PET-OMAD-S (machine-learned potential) run on KAlSeS [P-1, triclinic], P-1 chemical order, 43% hetero-pairs finished: vt (polycrystal) = 1.863 km/s, Debye temperature ΘD from the average sound velocity = 204.0 K
SevenNet-0+D3(BJ) (machine-learned potential) run on ZnCdSbN3 [Cm, monoclinic] finished: bulk modulus B = 127 GPa
vdW-DF-C09 run on ZrTiV3Ir [R3m, rhombohedral] (remark: doubtful: it includes the strain energy of another functional's geometry) finished: E_form = -0.41 eV atom⁻¹
HSE06 run on KSrSb [P4/nmm] finished: E_form = -0.85 eV atom⁻¹
MS-B86bl run on paramelaconite (Cu4O3) finished: calculated electronic band gap = 0.00 eV; vs experiment: Cu4O3 (paramelaconite, I41/amd): optical gap = 1.75 eV (298 K, approximate, sputtered film, direct allowed transition assumed, Tauc plot)
rVV10 run on C6H8I2N2Ni [P2/c, monoclinic] finished: volume per atom = 13.7 A^3/atom
PBEsol run on Ni3Se4 [Fd-3m, cubic], +1.5% equibiaxial strain in (001), other strain components zero finished: N(E) within ~0.4 eV of EF = 0.647 states/eV per atom, energy difference ΔE with respect to the unstrained lattice = 5.773 meV/atom, mean in-plane stress σ∥ (positive = tensile) = 3.473 GPa
r2SCAN run on CaTiH4 [R-3m, rhombohedral] finished: bulk modulus B = 83 GPa
r2SCAN run on Cs2RuCl5Br [I4mm], +0.75% uniaxial strain along [100] finished: lattice parameter c = 10.24 Å, crystal density = 3.708 g/cm³, ⟨dNN⟩ = 2.654 Å, shortest Cl–neighbor distance in the first coordination shell = 2.339 Å, longest Cl–X distance (X = first-shell neighbor) = 2.360 Å, average strain perpendicular to the loading direction = -0.206 %
TPSS run on Pb2TiSiO6 [P4/mmm, tetragonal] finished: harmonic average of the effective mass of holes over crystal directions = 0.388 m0
HSE06 run on rutile SnO2 finished: calculated electronic band gap = 2.90 eV; vs experiment: band gap = 3.5 eV (n-type electrode)
PBEsol run on ZrIr2SiGe [I4mm, tetragonal], using the ZrNi2SiGe cell parameters finished: calculated electronic band gap = 0.00 eV
PBEsol run on chalcopyrite-type ZnSiP2, -0.8% biaxial strain parallel to (001) finished: volume per atom = 18.6 A^3/atom
rVV10 run on WMo2S2Se2Te2 [P3m1, trigonal], -3% biaxial strain parallel to (0001) (remark: doubtful: the gap is so narrow that the bands may be crossed or inverted) finished: calculated electronic band gap = 0.03 eV
r2SCAN run on UWN4 [P4/mmm, tetragonal], +0.5% biaxial strain parallel to (001) finished: lowest zone-center optical phonon frequency (negative if imaginary) = -459.4 cm^-1
PET-OMAD-S (machine-learned potential) run on Ba2Y2S5 [Ima2, orthorhombic] finished: bulk modulus B = 47 GPa
BEEF-vdW run on rutile VO2, -3% [110] uniaxial strain finished: total magnetic moment per atom = 0.33 μB/atom
vdW-DF-C09 run on Sn2Si2CGe3 [Cmm2, orthorhombic], shear strain of +4.5% between the [001] and [010] directions finished: N(E) within ~0.2 eV of EF = 0.164 states/eV per atom
HSE06+D3 run on dry ice (CO2), under an applied pressure of 8 GPa finished: volume per atom = 10.7 A^3/atom; vs experiment: CO2 (Pa-3) at ambient pressure: volume = 14.82 Å³/atom (150 K, diffraction)
LDA run on Ir2Ni2Ge3Si [Pm] (remark: doubtful: it includes the strain energy of another functional's geometry) finished: E_form = -0.43 eV atom⁻¹
HSE06 run on Ta3Sb4 [I4/mmm] finished: N(E) within ~0.2 eV of EF = 0.349 states/eV per atom
r2SCAN run on RuPdNi2B2 [Fmm2, orthorhombic], -2.4% biaxial strain parallel to (010) finished: energy difference ΔE with respect to the unstrained lattice = 16.13 meV/atom, mean in-plane stress σ∥ (positive = tensile) = -11.16 GPa
HSE06 run on V10Ru [C2/m, monoclinic], +1% biaxial strain parallel to (001) finished: calculated electronic band gap = 0.00 eV
BLYP run on Hf2S [P6_3/mmc, hexagonal], shear strain of +1.5% between the [0001] and [11-20] directions finished: N(E) within ~0.2 eV of EF = 0.464 states/eV per atom